First-principles data

At the PBEsol level, tetragonal BeTe in P4<sub>2</sub>/mnm, No. 136 shows a calculated minimum direct energy gap of 2.140 eV. Experiment gives BeTe (F-43m) a smallest direct gap of 4.1 eV (298 K).
According to MACE-MPA-0 (machine-learned potential), hexagonal Ti<sub>4</sub>GaSnN<sub>2</sub> in P-6m2, No. 187 has a V/N of 13.7 Å³ per atom.
At the PBEsol level, tetragonal LaScZn<sub>2</sub> in P4/mmm, No. 123 shows a bulk resistivity × MFP, directional mean of 11.88 10⁻¹⁶ Ω m², a (ρλ)_ab of 9.982 10⁻¹⁶ Ω m², a ρλ figure of merit for c-axis transport of 19.15 10⁻¹⁶ Ω m² and a Voigt-Reuss-Hill Poisson ratio ν<sub>VRH</sub> of 0.308.
According to SevenNet-0 (machine-learned potential), Ag3SeO4F in P-43m has an enthalpy of formation of -0.57 eV per atom.
According to HSE06, MoPt in Pmma has an electronic density of states near the Fermi level (within about 0.2 eV) of 0.401 states/eV per atom and an average v<sub>F</sub> of 5.773 10⁵ m/s.
According to DD-RSH-CAM, orthorhombic CaSnSb<sub>2</sub>O<sub>8</sub> in Cmmm, No. 65 has a calculated minimum direct energy gap of 4.188 eV.
At the HSE06 level, cubic MgZrAuAg in F-43m, No. 216 shows an enthalpy of formation of -0.39 eV per atom.
According to PET-OMAD-S (machine-learned potential), orthorhombic SnSi<sub>5</sub> in Cmc2<sub>1</sub>, No. 36 (remark: without LO-TO splitting) has an ω<sub>max</sub>(Γ) of 492 cm-1.
At the r2SCAN level, Ag3O2 in R-3m shows a lattice constant a of 6.504 angstrom, a c-axis length of 6.768 angstrom, a density ρ of 7.146 g/cc, a mean NN distance of 2.025 angstrom and a mean nearest-neighbour (NN) distance of silver for a coordination number of 2 of 2.025 angstrom.
At the HSE06+D3(BJ) level, triclinic Hg<sub>3</sub>Sb<sub>2</sub>Cl<sub>2</sub> in P-1, No. 2 shows an enthalpy of formation of -0.32 eV per atom.
At the PET-OMAD-S (machine-learned potential) level, TaWTi2C4 in R3m (remark: without LO-TO splitting) shows an ω<sub>max</sub>(Γ) of 717 cm-1.
At the MS-PBEl level, hexagonal ZrCdCu in P-6m2, No. 187 shows an electronic density of states near the Fermi level (within about 0.2 eV) of 0.573 states/eV per atom and an average v<sub>F</sub> of 4.461 10⁵ m/s.
According to optPBE-vdW, tetragonal MgLaAl<sub>2</sub> in P4/mmm, No. 123 has a V/N of 24.1 Å³ per atom.
According to PBEsol, orthorhombic CaO<sub>2</sub> in Immm, No. 71 has a V/N of 12.6 Å³ per atom.
At the SevenNet-0 (machine-learned potential) level, Ta4WC2N3 in P3m1 (remark: without LO-TO splitting) shows an ω<sub>max</sub>(Γ) of 719 cm-1.
At the PBEsol level, tetragonal Sc<sub>2</sub>GaAlN<sub>4</sub> in P4/mmm, No. 123 (at a pressure of 5 GPa) shows a V/N of 9.9 Å³ per atom.
At the r2SCAN level, tetragonal TiMoCu<sub>2</sub>Ge<sub>4</sub> in P4mm, No. 99 shows a calculated band-gap energy of 0.00 eV.
At the LDA level, trigonal Ca<sub>3</sub>Se<sub>2</sub>Te in P-3m1, No. 164 (remark: without LO-TO splitting) shows an ω<sub>max</sub>(Γ) of 252 cm-1.
At the r2SCAN level, rhombohedral Al<sub>4</sub>NAs<sub>2</sub>P in R3m, No. 160 (remark: without LO-TO splitting) shows an ω<sub>max</sub>(Γ) of 697 cm-1.
According to r2SCAN, ScPd2Mg2 in P-3m1 has a calculated band-gap energy of 0.00 eV.
At the PET-OMAD-S (machine-learned potential) level, AuMgCu2 in P4/mmm (remark: without LO-TO splitting) shows an ω<sub>max</sub>(Γ) of 290 cm-1.
According to BEEF-vdW, cubic Ba<sub>2</sub>CaWO<sub>6</sub> in Fm-3m, No. 225 has a V/N of 15.4 Å³ per atom. In experiments on Ba2CaWO6 (I4/m), the volume is 14.81 Å³/atom (diffraction).
According to PET-MAD-S 1.6 (machine-learned potential), cubic IrRu<sub>7</sub> in Fm-3m, No. 225 has an enthalpy of formation of 0.08 eV per atom.
At the r2SCAN level, monoclinic Ga<sub>2</sub>O<sub>3</sub> shows a lattice constant a of 12.26 angstrom, a length of lattice vector b of 3.039 angstrom, a c-axis length of 5.808 angstrom, a density ρ of 5.927 g/cc, a mean NN distance of 1.862 angstrom and a ∠(a, c) of the conventional cell of 103.8 degrees. Measurements on it find a = 4.982, c = 13.433 Å (298 K, on the paper's own axes) and a density of 5.88 g/cm³ (beta).